Calculated properties

When LiZnGaSi3S3 in C2/m, No. 12 is calculated with r²SCAN+rVV10, the incompressibility is 67 GPa.
We ran DFT-r2SCAN on the Sr-Sc-Ir compound SrScIr in P4/nmm, No. 129 and found that its incompressibility is 53 GPa.
When ScTiCo2Si2 in P21/m is calculated with DFT-r2SCAN, the incompressibility is 150 GPa.
We ran DFT-r2SCAN on Cu3In2 in P-3m1 and found that its incompressibility is 100 GPa.
When Nd3BeAlS7 (neodymium beryllium aluminum sulfide) in P63, No. 173 is calculated with DFT-r2SCAN, the incompressibility is 60 GPa.
We ran DFT-r2SCAN on Si4B4O7N4H2 in P-1, No. 2 and found that its incompressibility is 42 GPa.
When CaLaLuHfO6 in Pc, No. 7 is calculated with DFT-r2SCAN, the incompressibility is 161 GPa.
We ran DFT-r2SCAN on V4WC4 (vanadium tungsten carbide) in I4/m, No. 87 and found that its incompressibility is 274 GPa.
When InAlP2 (indium aluminum phosphide) in P41212, No. 92 is calculated with r²SCAN+rVV10, the incompressibility is 72 GPa.
We ran DFT-r2SCAN on Cs2NdYTe4 (cesium neodymium yttrium telluride) in P2/m, No. 10 and found that its incompressibility is 28 GPa.
We ran DFT-r2SCAN on Fe3Co2B3 (iron cobalt boride) in I-42m, No. 121 and found that its incompressibility is 228 GPa.
We ran r²SCAN+rVV10 on MoSb11As12Te36 in Pm, No. 6 and found that its incompressibility is 26 GPa.
We ran DFT-r2SCAN on Ni7B3 (nickel boride) in P63mc, No. 186 and found that its incompressibility is 244 GPa.
When the Zr-Zn-Sn compound Zr5ZnSn3 in Cmcm, No. 63 is calculated with DFT-r2SCAN, the incompressibility is 106 GPa.
When ScGaTeO6 in P321 is calculated with r²SCAN+rVV10, the incompressibility is 187 GPa.
We ran r²SCAN+U on Lu2MoO6 in P321 and found that its incompressibility is 128 GPa.
When Ra2NiPtO6 (radium nickel platinum oxide) in P-3m1, No. 164 is calculated with r²SCAN+U, the incompressibility is 84 GPa.
We ran DFT-r2SCAN on RbMnCoAs2 (rubidium manganese cobalt arsenide) in I-4m2, No. 119 and found that its incompressibility is 34 GPa.
We ran DFT-r2SCAN on the Yb-Cu-Zn compound Yb6Cu22Zn in Fm-3m, No. 225 and found that its incompressibility is 94 GPa.
We ran DFT-r2SCAN on Pt2Hf5N4 (platinum hafnium nitride) in R-3m, No. 166 and found that its incompressibility is 229 GPa.
When Ru3GeSi2 in Pmma, No. 51 is calculated with DFT-r2SCAN, the incompressibility is 262 GPa.
When HfNb2Al2C2 (hafnium niobium aluminum carbide) in P-3m1, No. 164 is calculated with DFT-r2SCAN, the incompressibility is 161 GPa.
We ran DFT-r2SCAN on the Th-Cu-Au compound ThCu4Au in F-43m, No. 216 and found that its incompressibility is 137 GPa.
When USbSe in P4/nmm, No. 129 is calculated with DFT-r2SCAN, the incompressibility is 69 GPa.
We ran r²SCAN+rVV10 on Pb31BiTe32 (lead bismuth telluride) in Pm-3m, No. 221 and found that its incompressibility is 45 GPa.
We ran DFT-r2SCAN on MnSiAsSe in I4/m, No. 87 and found that its incompressibility is 20 GPa.
When Cu3Cd2Al3Te6Se2 in P2, No. 3 is calculated with DFT-r2SCAN, the incompressibility is 54 GPa.
When Mg2SiSe4 in I-4, No. 82 is calculated with r²SCAN+rVV10, the incompressibility is 38 GPa.
When Mg7Zn10As2Te14 in Fmm2, No. 42 is calculated with DFT-r2SCAN, the incompressibility is 43 GPa.
When RbNaSr2Ir6Si6 in P4mm, No. 99 is calculated with r²SCAN+rVV10, the incompressibility is 61 GPa.
In experiments on Ni2B (I4/mcm), the bulk modulus is 236.8 GPa (powder, high-pressure X-ray diffraction). When Ni2B (nickel boride) in Pa-3, No. 205 is calculated with DFT-r2SCAN, the incompressibility is 224 GPa.
When Gd8V7O24 (gadolinium vanadium oxide) in P-1, No. 2 is calculated with DFT-r2SCAN, the incompressibility is 166 GPa.